Calculated properties

As measured, HfC (Fm-3m) has a work function of 4.63 eV.
Q: What does LDA give for rock-salt hafnium monocarbide(001) (6.9 Å thick film)?
A: The work function is 4.20 eV.